With DFT (r2SCAN), we obtain for a (101) slab of Mo2ZrO8 (P4/nnc, tetragonal) an E_surf of 0.25 J/m^2.
With r2SCAN+rVV10, we obtain for a (110) slab of RuSc3Cl4 (I4/m, tetragonal) an E_surf of 0.19 J/m^2.
Calculations on LiSr2(SO4)2(OH) (P31) with DFT (r2SCAN) yield a calculated Eg of 5.70 eV.
With r2SCAN+rVV10, we obtain for Rb10K9In(N3)20 (P1) an elastic shear modulus of 12 GPa and an E-modulus of 32 GPa.
With r2SCAN+rVV10, we obtain for pyrite-type MgSe2 (Pa-3, cubic) a density ρ of 4.53 g cm⁻³, a decomposition energy ΔEd (compound minus competing phases) of -23 meV atom⁻¹ and a cohesive energy per atom of 3.40 eV atom⁻¹.
Calculations on a (111) slab of monoclinic ScBiO3 with DFT (r2SCAN) yield a VBM depth below vacuum of 5.52 eV.
With r2SCAN+rVV10, we obtain for BeB2 (P6/mmm, hexagonal) a density ρ of 2.38 g cm⁻³, a cohesive energy per atom of 5.35 eV atom⁻¹ and a DOS at the Fermi level of 0.153 per eV per atom. When BeB2 (hexagonal, P6/mmm) is measured, the density is 2.42 g/cm³ (theoretical density).
Calculations on Mg6Bi2O9 (Aem2, orthorhombic) with r2SCAN+U yield a V/N of 11.7 Å³/atom.
Calculations on YIr3B (Pc) with DFT (r2SCAN) yield a K0 of 229 GPa.
With the study of adsorption in HSE06 (starting from r2SCAN+rVV10's structures), we obtain for a (100) slab of CuP2O6 (P2/c, monoclinic) an adsorption energy E_ads of H2O calculated with the HSE06 hybrid functional of -0.51 eV.
With hybrid DFT (HSE06), we obtain for Bi2Mg5Te2 (P-4m2, tetragonal) a calculated minimum direct band gap of 1.60 eV and a calculated band gap with SOC of 1.06 eV.
With DFT (r2SCAN), we obtain for GdBO3 (Pnma, orthorhombic) a density ρ of 6.48 g cm⁻³, a decomposition energy ΔEd (compound minus competing phases) of 30 meV atom⁻¹ and a cohesive energy per atom of 7.00 eV atom⁻¹.
Calculations on ordered Ta1.5Nb0.5Ni (Cmmm, orthorhombic) with DFT (r2SCAN) yield a K0 of 225 GPa.
Calculations on Hf9Bi12Te16 (P-3, trigonal) with r2SCAN+rVV10 yield an enthalpy of formation of -0.62 eV atom⁻¹.
With DFT (r2SCAN), we obtain for PbBaF6 (R-3, rhombohedral) a K0 of 42 GPa.
With hybrid DFT (HSE06), we obtain for Sn2P2Se6 (R-3, rhombohedral) a calculated Eg of 1.48 eV. Measurements on Sn2P2Se6 (Pc) find a band gap of 2.0 eV (77 K).